Computed values

optB88-vdW run on marcasite-type ruthenium diarsenide finished: calculated direct band gap = 0.76 eV
evGW0 run on Rb3Ta2AsS11 [Cc], on the r2SCAN+rVV10 structure finished: calculated direct band gap = 3.59 eV; vs experimental value: optical gap 2.21 eV (powder, electronic absorption spectroscopy)
QSGW with the vertex run on NbBr5 (niobium pentabromide) [P-1], after r2SCAN+rVV10 structural relaxation finished: calculated direct band gap = 3.34 eV
AM05 run on hydrophilite (calcium chloride) finished: calculated direct band gap = 5.32 eV; vs experimental value: band gap 10.5 eV (single crystal, XPS and quantum yield)
BLYP run on monoclinic bismuth iron molybdate finished: calculated direct band gap = 1.32 eV
vdW-DF2 run on CdI2-type TiCl2 [P-3m1] (remark: it relaxed far from the starting structure) finished: calculated direct band gap = 0.50 eV
r2SCANh run on Ti3O5(OH)2 (hydrogen trititanate) [C2/m], after r2SCAN+rVV10 structural relaxation finished: calculated direct band gap = 4.49 eV; vs experimental value: Ti3O5(OH)2 (layered trititanate, C2/m): band gap 3.65 eV (nanostructure, UV-vis diffuse reflectance)
G0W0 from HSE06 run on AgPd(IO3)3 [P-1], r2SCAN-optimized structure finished: calculated direct band gap = 4.27 eV
HSE06 run on barium samarium indium telluride (Ba2SmInTe5) [Cmc21], after r2SCAN+rVV10 structural relaxation (remark: 4f levels left out) finished: calculated direct band gap = 1.35 eV
PBEsol-1/2 run on orthorhombic neodymium orthoferrite, using the r2SCAN+U-optimized structure (remark: 4f levels left out) finished: calculated direct band gap = 1.70 eV; vs experimental value: optical gap 2.06 eV (orthorhombic)
r2SCAN0 run on RbY(TeO3)2 [Pnma] finished: calculated direct band gap = 5.32 eV
HSE06 run on zinc indium sulfide (Zn3In2S6) [P3m1] finished: calculated direct band gap = 0.79 eV; vs experimental value: band gap 2.8 eV (optical absorption)
HSEsol run on alpha-Bi2O2(SeO3) [Aem2] finished: calculated direct band gap = 4.20 eV
B3LYP run on hexagonal yttrium manganite [P63cm], using the r2SCAN+U-optimized structure finished: calculated direct band gap = 2.89 eV; vs experimental value: optical gap 1.35 eV (powder, absorption edge)
r2SCANh run on Na3Li(SO4)2·6H2O [R3c] finished: calculated direct band gap = 6.86 eV
PBE0 run on CaV2O6 (calcium metavanadate) [C2/m], r2SCAN-optimized structure (remark: it relaxed far from the starting structure) finished: calculated direct band gap = 5.30 eV
GLLB-SC run on Ag7AsS6 [P213], on the r2SCAN structure finished: calculated direct band gap = 1.40 eV
r2SCANh run on cubic lead(II) fluoride finished: calculated direct band gap = 5.82 eV; vs experimental value: band gap 5.0 eV (CaF2 type, approximate)
r2SCANh run on BaV2O5(SeO3) [Pnma], on the r2SCAN structure finished: calculated direct band gap = 3.01 eV; vs experimental value: band gap 2.13 eV (powder, UV-vis diffuse reflectance)
B3LYP run on potassium tin sulfide (K2Sn2S5) [C2/c], after r2SCAN+rVV10 structural relaxation finished: calculated direct band gap = 2.89 eV
B3LYP run on cesium yttrium zinc selenide (CsYZnSe3) [Cmcm] finished: calculated direct band gap = 3.41 eV; vs experimental value: band gap 2.41 eV ((010) face, optical)
r2SCAN0 run on KI [Fm-3m] finished: calculated direct band gap = 5.96 eV; vs experimental value: band gap 6.3 eV
G0W0 from PBE run on AgAlTe2 [I-42d], on the r2SCAN+rVV10 structure finished: calculated direct band gap = 2.07 eV; vs experimental value: band gap 2.3 eV
r2SCAN+D3 run on PrAlO3 (praseodymium aluminate) [R-3c] (remark: 4f levels left out) finished: calculated direct band gap = 4.51 eV
vdW-DF2 run on TlBiTe2 (thallium bismuth telluride) [R-3m] finished: calculated direct band gap = 0.57 eV
DD-RSH-CAM with spin-orbit coupling run on SbSeI (antimony selenoiodide) [Pnma], after r2SCAN+rVV10 structural relaxation finished: calculated direct band gap = 1.96 eV
r2SCAN0 run on perovskite yttrium orthoferrite finished: calculated direct band gap = 5.14 eV; vs experimental value: band gap 2.6 eV
HSE06 run on rhodochrosite (manganese carbonate) [R-3c] finished: calculated direct band gap = 5.67 eV
G0W0 from r2SCAN run on monoclinic zinc diarsenide, r2SCAN-optimized structure finished: calculated direct band gap = 1.08 eV; vs experimental value: band gap 1.05 eV (a direct gap, at an unstated temperature, from exciton absorption spectra)
vdW-DF2 run on Sr-åkermanite (strontium magnesium disilicate) [P-421m] finished: calculated direct band gap = 4.57 eV
revTPSS run on delafossite cuprous chromite finished: calculated direct band gap = 1.77 eV; vs experimental value: smallest direct gap 3.24 eV (powder, 295 K, diffuse reflectance)
PBE run on K3Ta2AsS11 [Cc] finished: calculated direct band gap = 1.92 eV; vs experimental value: optical gap 2.21 eV (powder, electronic absorption spectroscopy)